DFT results

When BiAsO4 [I41/a] is calculated with r²SCAN with spin–orbit coupling, the spin splitting of the valence band is 0.00 meV, the valence-band spin-splitting strength α_v is 0.00 eV Å, the conduction-band spin splitting is 0.00 meV and the linear spin-splitting coefficient of the conduction band is 0.00 eV Å.

We ran r2SCAN on Bi6Ti3MoO18 [P1, no. 1] and found that its Mo-site V_zz is 5.64 ×10²¹ V/m², its asymmetry parameter of the electric field gradient at Mo is 0.63, its magnitude of C_Q(Mo) is 3.00 MHz and its highest Mo NQR frequency is 0.843 MHz.

When SrPdPtGa2 [P4/nmm, no. 129] is calculated with r2SCAN, the CIELAB lightness L* is 85, the CIELAB a* is -1, the CIELAB b* (+ yellow, − blue) is 9 and the CIELAB chroma C* is 9.

When Ti3NbIn [Cmcm, no. 63] is calculated with r²SCAN with spin–orbit coupling, the orbital magnetic moment of niobium with spins along the a axis is -0.001 μB and the local orbital moment on Nb for spin quantisation along the c axis is -0.003 μB.

We ran r²SCAN+rVV10 on BiRuO5 [P1, no. 1] and found that its stiffness matrix element C11 is 88.0 GPa, its stiffness matrix element C12 is 42.3 GPa, its stiffness matrix element C13 is 12.9 GPa, its stiffness matrix element C22 is 79.5 GPa, its stiffness matrix element C23 is 13.9 GPa and its stiffness matrix element C33 is 29.3 GPa.

When Ru2NbGa [P4/mmm, no. 123] is calculated with r2SCAN, the d_NN(Ru–Ga) is 2.65 Å and the d_NN(Ru–Nb) is 2.69 Å.

We ran r2SCAN on Pu(SeO3)2 [P21/c, no. 14] and found that its effective mass of electrons is 24.00 m_e.

When Cs3PbGe2Br9 [P-3m1, no. 164] is calculated with r²SCAN shifted to the HSE06 gap with spin–orbit coupling, the refractive index extrapolated to infinite wavelength is 2.50, the high-frequency dielectric constant is 6.26, the optical constant n at 589 nm is 2.80, the long-wavelength birefringence is 0.005, the Δn at 589 nm is 0.021 and the optical absorption edge at 1 μm⁻¹ (direct transitions only) is 1.00 eV.

When PCl3 [Pnma] is calculated with r²SCAN+rVV10, the P-site V_zz is -11.4 ×10²¹ V/m² and the asymmetry parameter of the electric field gradient at P is 0.01.

We ran HSE06 on C4H14MgN2O10P2 [P21] and found that its calculated minimum direct band gap is 5.71 eV and its calculated fundamental gap including spin–orbit effects is 5.71 eV.

We ran r2SCAN on SrAcGa3 [Cmcm, no. 63] and found that its ρλ along the worst axis is 176 ×10⁻¹⁶ Ω m².

We ran r2SCAN on PbZrO3 [P21/c, no. 14] and found that its volume per atom is 15.0 Å³ per atom. Measurements on PbZrO3 (Pbam) find a volume of 14.25 Å³/atom (300 K, diffraction).